Simulation summary

Q: What does r2SCAN give for Lu₃TlN (Pm-3m, no. 221)?
A: The crystallographic density Dx is 12.24 g cm⁻³, the atomisation energy per atom is 5.04 eV per atom and the electronic DOS g(EF) is 0.36 per eV per atom.

Q: What does r2SCAN give for oxyvanite (trivanadium pentoxide)?
A: The volume per atom is 10.1 A^3/atom.
In experiments on V3O5 (C2/c), the volume is 10.17 Å³/atom (diffraction).

Q: What does r2SCAN give for CsAg2F7 (Pmc21)?
A: The volume per atom is 18.0 A^3/atom.

Task: estimate the r2SCAN result for orthorhombic divanadium carbide.
Answer: bulk modulus K 260 GPa

Task: estimate the r2SCAN result for KHSO4 (P212121).
Answer: crystallographic density Dx 2.27 g cm⁻³, energy above the convex hull of competing phases 20 meV per atom and atomisation energy per atom 4.15 eV per atom
In experiments on KHSO4 (rhombic, Pbca), the density is 2.322 g/cm³ (specific gravity).

Task: estimate the HSE06 result for Cs₂FeH₅ (Cm, no. 8).
Answer: calculated energy gap 2.34 eV

Q: What does HSEsol give for Li2SnS3 (C2/m)?
A: The volume per atom is 17.6 A^3/atom.
Experimentally, Li2SnS3 (C2/c) has a volume of 18.06 Å³/atom (296 K, diffraction).

Task: estimate the r2SCAN+rVV10 result for CuMnSeI (Pmm2, no. 25).
Answer: crystallographic density Dx 5.41 g cm⁻³, energy above the convex hull of competing phases 102 meV per atom and atomisation energy per atom 3.43 eV per atom